GGA-PBEsol gives V$_8$ReGe (space group P2/m) an E$_f$ of -0.20 eV per atom.

r2SCAN+rVV10 gives AgSiTe$_2$ (space group P2$_1$/c) an E$_f$ of -0.09 eV per atom.

r²SCAN gives CaZrSe$_3$ (calcium zirconium selenide) (space group Pnma) an E$_f$ of -1.84 eV per atom.

r2SCAN+U predicts that V4O4(PO4)F (space group P4/n) has an E$_f$ of -2.54 eV per atom.

r2SCAN+rVV10 predicts that BiP$_4$ (space group Amm2) (spin polarization neglected) has an E$_f$ of 0.03 eV per atom.

r²SCAN predicts that Nb$_4$Cr$_3$Cu$_3$ (space group P$\bar{3}$m1) has an E$_f$ of 0.07 eV per atom.

In the lab, CoS2 (Pa-3) shows a formation enthalpy of -153.1 kJ/mol (298 K). r2SCAN+rVV10 gives 1T-cobalt disulfide an E$_f$ of -0.37 eV per atom.

r2SCAN+rVV10 gives Y2ZrGeTe6 (space group C2/m) an E$_f$ of -1.10 eV per atom.

r²SCAN gives Y$_5$N$_4$ (space group P$\bar{1}$) an E$_f$ of -1.73 eV per atom.

r2SCAN+U gives LiV$_2$O$_4$ spinel an E$_f$ of -2.49 eV per atom.

r2SCAN+U gives Mg$_5$VO$_6$ (space group C2/m) an E$_f$ of -2.90 eV per atom.

r²SCAN gives Ga$_5$Ge$_2$Bi (space group R$\bar{3}$m) an E$_f$ of 0.04 eV per atom.

r2SCAN+rVV10 gives Cu2SiO3(SeO3) (space group P21/c) an E$_f$ of -1.45 eV per atom.

r²SCAN gives Ca3LaGaSb4 (space group C2/m) an E$_f$ of -1.06 eV per atom.

r²SCAN gives In$_5$Ge$_3$ (space group I4/mmm) an E$_f$ of 0.14 eV per atom.

r²SCAN predicts that Ga2SiO3 (space group P21) has an E$_f$ of -2.04 eV per atom.

r2SCAN+rVV10 predicts that ScSb$_3$Te$_6$ (space group C2/m) has an E$_f$ of -0.44 eV per atom.

r²SCAN gives Ba$_4$CuInBi$_4$ (space group P$\bar{1}$) an E$_f$ of -0.88 eV per atom.

r²SCAN predicts that HfTa2W4 (space group R-3m) has an E$_f$ of -0.03 eV per atom.

r²SCAN gives La$_2$AlO$_4$ (space group P$\bar{1}$) an E$_f$ of -3.41 eV per atom.

r2SCAN+rVV10 predicts that BeTiSe3 (space group Cmcm) has an E$_f$ of -1.05 eV per atom.

r²SCAN gives InTa$_3$N$_6$ (space group P$\bar{3}$1m) an E$_f$ of -0.70 eV per atom.

In experiments on MgF2 (P42/mnm), the formation enthalpy is -263.5 kcal/mol (single crystal, 298 K). r²SCAN gives MgF$_2$ (magnesium fluoride) (space group Pn$\bar{3}$m) an E$_f$ of -3.60 eV per atom.

r²SCAN predicts that Gd$_{16}$O$_{21}$ (space group R3) has an E$_f$ of -3.47 eV per atom.